compound, symmetry, system, expt., functional, atomic volume [Å³ per atom]
TiMo, Cmmm, -, -, PBE, 15.9
HfF2Cl2, Cmmm, -, -, PET-OMAD-S+D3(BJ) (machine-learned potential), 25.4
LiSbS2, Pmmm, -, -, PET-OMat-S (machine-learned potential), 23.0
SiGe, P3m1, +1% uniaxial strain along [1-100], -, GFN1-xTB (tight binding), 23.3
CuTaCo2, P4/mmm, -, -, SevenNet-0 (machine-learned potential), 12.3
B4P3N, P-43m, -, -, SevenNet-l3i5 (machine-learned potential), 10.2
La3ScO6, P3m1, -, -, SevenNet-0 (machine-learned potential), 15.3
ordered ZnSi0.25Ge0.75N2, P1, -, -, MACE-MPA-0 (machine-learned potential), 12.1
bcc K, -, P = 4 GPa, K (Im-3m) at ambient pressure: volume = 75.62 Å³/atom (diffraction), PET-MAD-S 1.6 (machine-learned potential), 46.2
LaZn3Si2, P6/mmm, -, -, PBEsol, 17.6
MgO2, R-3m, -, -, PBEsol, 10.0
KI, P63/mmc, P = 1 GPa, KI (Fm-3m) at ambient pressure: volume = 44.09 Å³/atom (diffraction), MACE-MPA-0 (machine-learned potential), 43.3
Ni, -, -, "volume = 10.94 Å³/atom (293 K, diffraction)", PBEsol, 10.4
In2GaAlN4, P3m1, P3m1 order with 30% unlike pairs, -, GFN1-xTB (tight binding), 14.9
SrLa3Ni2O8, Amm2, -, -, PBE+U, 13.5
Co3Ni3Cd2C2, P4mm, -, -, PBE, 11.4